Task: estimate the GGA-PBEsol result for tetragonal LuScSe4 [P4/nmm, No. 129] ((4,4) superlattice).
Answer: calculated E_g 0.00 eV

Task: estimate the GGA-PBEsol result for MgCoNiIn [F-43m].
Answer: volume per atom 14.0 Å3/atom

Q: What does MACE-MPA-0+D3(BJ) (machine-learned potential) give for tetragonal CuHg2BS4 [I-4, No. 82]?
A: The formation energy from the elements is -0.32 eV per atom.

Task: estimate the HSE result for YLuAg2Te4 [P-3m1] (1 + 1 superlattice).
Answer: calculated E_g 1.25 eV

Task: estimate the r²SCAN result for tetragonal HgGeSb2 [I-42d, No. 122].
Answer: electronic DOS in a window of about ±0.4 eV centered on the Fermi energy 0.087 states/eV per atom

Task: estimate the r²SCAN result for rhombohedral Ta3W3Au2 [R32, No. 155] ((1,1) superlattice).
Answer: electronic DOS in a window of about ±0.4 eV centered on the Fermi energy 0.993 states/eV per atom

Task: estimate the GGA-PBEsol result for cubic HfAuGa [F-43m, No. 216].
Answer: electron effective mass 0.36 m_e

Q: What does HSE give for cubic Ca3MgC [Pm-3m, No. 221]?
A: The formation energy from the elements is 0.22 eV per atom.

Q: What does r²SCAN give for rhombohedral GaBiAl2O6 [R3, No. 146] ((1,1) superlattice)?
A: The formation energy from the elements is -2.41 eV per atom.

Task: estimate the optB86b-vdW result for VPd2Pt2 [P4/m] (1 + 1 superlattice).
Answer: electronic DOS in a window of about ±0.4 eV centered on the Fermi energy 1.134 states/eV per atom

Q: What does SCAN+rVV10 give for monoclinic LaYTa2O8 [Cm, No. 8] ((1,1) superlattice) (remark: doubtful: it includes the strain energy of another functional's geometry)?
A: The formation energy from the elements is -3.57 eV per atom.

Q: What does r2SCAN+D3(BJ) give for berndtite (tin disulfide) [P-3m1, No. 164]?
A: The volume per atom is 23.0 Å3/atom.

Q: What does AM05 give for La2MgPb [Fm-3m]?
A: The formation energy from the elements is -0.38 eV per atom.

Q: What does DFT-LDA give for monoclinic CaCuAuSn2 [P2/m, No. 10] ((1,1) superlattice) (remark: doubtful: it includes the strain energy of another functional's geometry)?
A: The formation energy from the elements is -0.44 eV per atom.

Q: What does r²SCAN give for RuBC [Pmm2] (1 + 1 superlattice)?
A: The formation energy from the elements is 0.36 eV per atom.

Q: What does BLYP give for M'-yttrium tantalate?
A: The calculated E_g is 4.07 eV.
As measured, it has an optical gap of 5.1 eV (at an unstated temperature, from absorption and luminescence, on a powder).

Q: What does PBEsol+D3(BJ) give for cubic Sr2CuBi [Fm-3m, No. 225] (remark: doubtful: it includes the strain energy of another functional's geometry)?
A: The formation energy from the elements is -0.46 eV per atom.

Q: What does r²SCAN give for tetragonal NbMoWAl [P4/mmm, No. 123] ((1,1) superlattice)?
A: The electronic DOS in a window of about ±0.4 eV centered on the Fermi energy is 0.793 states/eV per atom.

Task: estimate the HSE result for BeHgSiGeAs4 [P2] (2 + 2 superlattice).
Answer: Si–neighbour distance averaged over the 4 closest atoms 2.376 Å and Ge–neighbour distance averaged over the 4 closest atoms 2.440 Å

Task: estimate the EAM (force field) result for NiAl2 [Fm-3m].
Answer: elastic stiffness constant C11 122.0 GPa, elastic stiffness constant C12 81.51 GPa and elastic stiffness constant C44 -4.33 GPa

Task: estimate the HSEsol result for Ag2Ga [Cmcm].
Answer: electronic DOS in a window of about ±0.4 eV centered on the Fermi energy 0.237 states/eV per atom

Q: What does r²SCAN give for tetragonal CaMgLa2Ga8 [P-4m2, No. 115] ((1,1) superlattice)?
A: The formation energy from the elements is -0.43 eV per atom.

Task: estimate the r²SCAN result for tetragonal Ir2PtNi [I-4m2, No. 119].
Answer: ρ 19.49 g/cc, average nearest-neighbor distance 2.677 Å, unit-cell parameter a 3.786 Å, lattice parameter c 7.585 Å and Pt–neighbour distance averaged over the 12 closest atoms 2.679 Å

Q: What does DFT-LDA give for trigonal Sc3Sb2Te [P-3m1, No. 164] (remark: doubtful: it includes the strain energy of another functional's geometry)?
A: The formation energy from the elements is -1.13 eV per atom.